1. cubic Li$_{6}$NBr$_{3}$ (Fm-3m, no. 225), at 16 GPa: DFT (PBE) average volume per atom 13 Å³ per atom [measured: Li6NBr3 (Fm-3m) at ambient pressure: volume = 17.59 Å³/atom (diffraction)]
2. ZrSSe, sheet: PET-OMat-S (machine-learned potential) (remark: without LO-TO splitting) maximum zone-center phonon frequency (no LO-TO splitting) 313 cm-1
3. W2Mo2S3Te5 (Pm), +0.75% uniaxial strain along [100]: DFT-LDA CBM effective mass 0.66 m₀
4. Pd (Fm-3m): DFT-LDA c$_{44}$ 90.80 GPa, Poisson's ratio (Voigt–Reuss–Hill average) 0.378, aggregate compressional wave velocity V$_{P}$ 5.004 km/s, transverse acoustic velocity v$_{T}$ in polycrystalline form 2.214 km/s, Debye temperature from elastic wave velocities 307.2 K [measured: C44 = 71.73 GPa (single crystal, 300 K), Poisson's ratio = 0.39 (fcc), longitudinal speed of sound = 4540 m/s (fcc, 293 K), transverse speed of sound = 2.005 km/s (cubic, 0 K), Debye temperature = 275 K (fcc, calorimetric, approximate)]